When CdHg2SeTe2 (P3m1) is calculated with LDA, the G$_{VRH}$ is 14.44 GPa, the E$_{Hill}$ is 39.40 GPa, the C$_{11}$ is 72.46 GPa, the C$_{12}$ is 38.67 GPa, the C$_{13}$ is 34.09 GPa and the C$_{33}$ is 77.55 GPa. When trigonal TiNbSnC (P$\bar{3}$m1) (on the lattice of TiNbGaC) is calculated with r2SCAN+rVV10, the density of states N(E) averaged over approximately E$_{F}$ ± 0.2 eV is 0.388 states/eV per atom. We ran HSE06 on rhombohedral SnGe$_{2}$Sb$_{2}$Te$_{6}$ (R3m) (at 2 GPa) and found that its density of states N(E) averaged over approximately E$_{F}$ ± 0.4 eV is 0.178 states/eV per atom. When SrZn2SnSi (I4mm) is calculated with r2SCAN, the ΔE$_{f}$ is -0.33 eV/atom. When tetragonal PtPd$_{2}$Li (P4/mmm) is calculated with r2SCAN, the ρ$_{calc}$ is 12.10 g cm⁻³, the average distance from each atom to its closest neighbor is 2.712 Å, the lattice parameter a is 3.872 Å, the lattice constant c is 3.797 Å and the mean distance between the lithium site and the 12 closest atoms is 2.720 Å. We ran r2SCAN on tetragonal Na$_{2}$CdSbH (P4/mmm) and found that its ρ$_{calc}$ is 4.769 g cm⁻³, its average distance from each atom to its closest neighbor is 2.462 Å, its lattice parameter a is 4.466 Å, its lattice constant c is 4.908 Å and its mean distance between the cadmium site and the 2 closest atoms is 2.454 Å. We ran r2SCAN on orthorhombic ZrTiSi$_{2}$ (Amm2) and found that its density of states N(E) averaged over approximately E$_{F}$ ± 0.2 eV is 0.309 states/eV per atom, its average v$_{F}$ is 3.920 10⁵ m/s, its Drude plasma energy ħω_p averaged over directions is 3.197 eV, its ⟨ρλ⟩ (orientational average) is 24.42 10⁻¹⁶ Ω m² and its relative energy vs. the Pmn21 polymorph is 23.15 meV per atom. We ran GW (G0W0@HSE06) on KInC2O6 (R-3) (+0.8% biaxial strain in the (0001) plane) and found that its computed E$_{g}$ (direct) is 7.733 eV. When orthorhombic SrCaCdAsP (Cmc2$_{1}$) is calculated with HISS+SOC, the average volume per atom is 25.7 A^3/atom. We ran PET-MAD-S 1.6 (machine-learned potential) on HfThF8 (I-4m2) (remark: without LO-TO splitting) and found that its ω$_{max}$(Γ) is 558 1/cm. When monoclinic In$_{4}$BNP$_{4}$ (Cm) is calculated with r2SCAN, the ΔE$_{f}$ is -0.15 eV/atom. We ran RPA@r2SCAN on cubic OsPdAs (F$\bar{4}$3m) and found that its ΔE$_{f}$ is 0.15 eV/atom. We ran r2SCAN on orthorhombic Cd$_{6}$PtAg (Amm2) and found that its ρ$_{calc}$ is 9.884 g cm⁻³, its average distance from each atom to its closest neighbor is 2.761 Å, its lattice parameter a is 8.555 Å, its b-axis lattice constant is 4.708 Å, its lattice constant c is 8.154 Å and its average first-shell bond length around the Cd site is 2.852 Å. We ran PBEsol on KCs2BP2 (I4/mmm) and found that its average volume per atom is 37.7 A^3/atom. When hexagonal HgP$_{2}$ (P6$_{3}$/mmc) is calculated with rVV10, the computed bandgap is 0.47 eV. We ran TASK on tetragonal MgCdSi$_{2}$P$_{4}$ (I$\bar{4}$) and found that its hole effective mass (harmonic mean over directions) is 0.395 mₑ. We ran PBEsol on monoclinic Sc$_{3}$In$_{3}$Al$_{2}$N$_{8}$ (P2/m) (-1% uniaxial strain along [010]) and found that its average volume per atom is 11.0 A^3/atom. We ran LDA on TiNbSi4C6 (Pmm2) and found that its density of states N(E) averaged over approximately E$_{F}$ ± 0.4 eV is 0.219 states/eV per atom. We ran HSE06 on rhombohedral CsNa$_{2}$As (R3m) and found that its computed E$_{g}$ (direct) is 0.529 eV. When orthorhombic Mo$_{2}$AlNi (Cmmm) is calculated with HSE06 (remark: doubtful), the density of states N(E) averaged over approximately E$_{F}$ ± 0.2 eV is 0.332 states/eV per atom. When tetragonal RuRh$_{2}$Pt (I$\bar{4}$m2) is calculated with SevenNet-l3i5 (machine-learned potential), the C$_{44}$ is 129.1 GPa, the ν$_{H}$ is 0.353, the polycrystalline longitudinal sound velocity is 5.345 km s⁻¹, the aggregate shear-wave velocity V$_{S}$ is 2.549 km s⁻¹ and the Debye temperature (elastic) is 349.5 K. When rhombohedral GaAl$_{3}$BP$_{5}$ (R3m) is calculated with r2SCAN (remark: doubtful), the relative permittivity ε$_{r}$ (electronic contribution, averaged over directions) is 8.402 and the direction-averaged n(0) is 2.899. When AlNbO4 (Pnc2) is calculated with r2SCAN+D3(BJ)-ATM, the average volume per atom is 10.0 A^3/atom. We ran HSE06 on Cd₃AsClI₂ (#6) (using the Cd₃SbClI₂ cell parameters) and found that its computed E$_{g}$ (direct) is 1.592 eV. Experiment gives WO3 (P21/c) a volume of 13.24 Å³/atom (diffraction). When gamma-WO$_{3}$ is calculated with PBEsol, the average volume per atom is 13.7 A^3/atom. We ran rev-vdW-DF2 on monoclinic FeNi$_{2}$Te$_{4}$ (C2/m) (at 10 GPa) and found that its average volume per atom is 18.2 A^3/atom. We ran vdW-DF-cx on monoclinic Zn$_{3}$SiGe$_{2}$P$_{6}$ (C2) and found that its electron band mass is 0.18 mₑ. We ran rSCAN on PtNi4Al5 (P4/mmm) and found that its ΔE$_{f}$ is -0.74 eV/atom. We ran r2SCAN on rhombohedral FeCr$_{2}$SnO$_{6}$ (R3) and found that its net spin moment is 0.20 μ_B/atom. We ran HSE06 on tetragonal TiPtHg (P4/nmm) and found that its min. optical phonon freq. at Γ (imag. as negative) is 46.43 1/cm. When trigonal Lu$_{3}$Sb$_{2}$S (P$\bar{3}$m1) is calculated with r2SCAN, the bulk resistivity × MFP, c direction is 54.05 10⁻¹⁶ Ω m². We ran TPSSh on tetragonal BeCd$_{3}$Te$_{4}$ (I$\bar{4}$2m) and found that its computed bandgap is 1.88 eV.